Calculated properties

Q: What does r²SCAN give for Sr$_3$Ag$_2$Zn$_2$Sb$_4$ (P$\bar{3}$m1)?
A: The volume per atom is 28.2 A^3/atom.

Q: What does r²SCAN give for Ti$_2$NbCo$_4$Ge$_4$ (Immm) (+0.75% (010) biaxial strain)?
A: The volume per atom is 13.6 A^3/atom.

Q: What does r2SCAN+D3(BJ) give for phosphorus(III) oxide (R3m)?
A: The volume per atom is 16.9 A^3/atom.
When P2O3 (P21/m) is measured, the volume is 16.60 Å³/atom (diffraction).

Q: What does PET-OMat-S (machine-learned potential) give for HfFe4Zr (F-43m)?
A: The volume per atom is 14.2 A^3/atom.

Task: estimate the GGA-PBEsol result for IrAsS (Pmn21).
Answer: volume per atom 16.7 A^3/atom

Q: What does r²SCAN give for ZnSiCl6 (R-3)?
A: The volume per atom is 20.5 A^3/atom.

Task: estimate the GGA-PBEsol result for V$_2$PtPdGa$_2$ (P$\bar{6}$m2) (remark: not the ground state; doubtful).
Answer: volume per atom 14.0 A^3/atom

Task: estimate the PET-OMat-S (machine-learned potential) result for BaGd$_2$Se$_3$ (P$\bar{3}$m1) (remark: not the ground state).
Answer: volume per atom 28.4 A^3/atom

Task: estimate the Stillinger-Weber (force field) result for CdZn$_2$Se$_3$ (P3m1).
Answer: volume per atom 24.3 A^3/atom

Q: What does PET-OMAD-S+D3(BJ) (machine-learned potential) give for C$_6$H$_{10}$INPbS$_2$ (P$\bar{1}$)?
A: The volume per atom is 11.3 A^3/atom.

Task: estimate the HSE result for Cs$_2$KInH$_4$ (Cm).
Answer: volume per atom 27.1 A^3/atom

Q: What does SevenNet-0 (machine-learned potential) give for PbCuAsS$_4$ (C2) (remark: doubtful: it relaxed to a cell whose proportions differ from the given one's by over 8%)?
A: The volume per atom is 24.8 A^3/atom.

Q: What does GGA-PBEsol give for VO2 (Fm-3m)?
A: The volume per atom is 8.6 A^3/atom.
As measured, VO2 (P21/c) has a volume of 9.84 Å³/atom (diffraction).

Task: estimate the r²SCAN result for CsAlS2 (C2/c) (-1.5% uniaxial strain along [010]).
Answer: volume per atom 31.0 A^3/atom

Task: estimate the r²SCAN result for Ca3Nb2TiO9 (P-3m1).
Answer: volume per atom 12.3 A^3/atom

Task: estimate the MACE-MPA-0 (machine-learned potential) result for KLaZr2O6 (P4/mmm).
Answer: volume per atom 14.5 A^3/atom

Q: What does EAM (force field) give for TiCo4Pt (F-43m)?
A: The volume per atom is 12.6 A^3/atom.

Task: estimate the r²SCAN result for MgScBi (P4/nmm).
Answer: volume per atom 25.5 A^3/atom

Q: What does GGA-PBEsol give for Pb4Se5S (C2/m)?
A: The volume per atom is 27.9 A^3/atom.

Task: estimate the HSE result for Al6NP4As (P3m1).
Answer: volume per atom 19.1 A^3/atom

Q: What does PET-OMat-S (machine-learned potential) give for HfV$_6$Mn$_2$ (C2/m)?
A: The volume per atom is 13.6 A^3/atom.

Q: What does HSE give for mercury(II) telluride (P3$_2$21) (ε_[0001] = -3.6%, uniaxial)?
A: The volume per atom is 33.0 A^3/atom.
Experiment gives unstrained HgTe (F-43m) a volume of 33.50 Å³/atom (diffraction).

Q: What does MS-PBEl give for Ti2AlC MAX phase (P63/mmc) (-3% uniaxial strain along [1-100])?
A: The volume per atom is 13.7 A^3/atom.

Q: What does PET-OMat-S (machine-learned potential) give for FePdSe$_4$ (P2$_1$/c)?
A: The volume per atom is 18.2 A^3/atom.